{"compound": "CoPt2NiSi4", "space_group": "Pm", "system": "+4.5% biaxial strain in the (001) plane", "method": "GGA-PBE", "lattice parameter a [angstrom]": 5.560, "b-axis lattice constant [angstrom]": 3.635, "lattice parameter c [angstrom]": 5.654, "density ρ [g cm⁻³]": 9.010, "nearest-neighbor distance averaged over all atoms [angstrom]": 2.353, "smallest first-neighbour distance of platinum [angstrom]": 2.450}
{"compound": "CaMgAsI", "space_group": "#25", "method": "PBE+D3(BJ)", "lowest ω_opt(Γ) (< 0 if imaginary) [cm^-1]": 33.45}
{"compound": "pyrite-type CdS2", "space_group": "Pa-3", "method": "GGA-PBEsol", "shear modulus (VRH average) [GPa]": 26.18, "VRH Young's modulus [GPa]": 70.32, "C11 [GPa]": 110.5, "C12 [GPa]": 56.76, "C44 [GPa]": 25.73}
{"compound": "Li2GeTeO6", "space_group": "#146", "method": "HSE06 hybrid DFT", "theoretical energy gap [eV]": 3.13, "lab value": "band gap 4.65 eV (powder, diffuse reflectance)"}
{"compound": "CuF2 (copper(II) fluoride)", "space_group": "#61", "system": "uniaxially strained by -0.5% along [100]", "method": "r2SCAN+rVV10", "net magnetization [Bohr magnetons per atom]": 0.00}
{"compound": "CaY6Ag", "space_group": "#187", "method": "r2SCAN meta-GGA", "theoretical energy gap [eV]": 0.00}
{"compound": "SnGeO4", "space_group": "Pmn21", "system": "+2% biaxial strain in the (010) plane, other dimensions held", "method": "GGA-PBE", "nearest-neighbor distance averaged over all atoms [angstrom]": 1.985, "smallest first-neighbour distance of germanium [angstrom]": 1.931, "distance from germanium to the furthest atom in its first coordination sphere [angstrom]": 2.018}
{"compound": "SnSi6C7", "space_group": "R3m", "system": "+1% biaxial strain in the (11-20) plane", "method": "GGA-PBE", "volume [A^3/atom]": 11.5}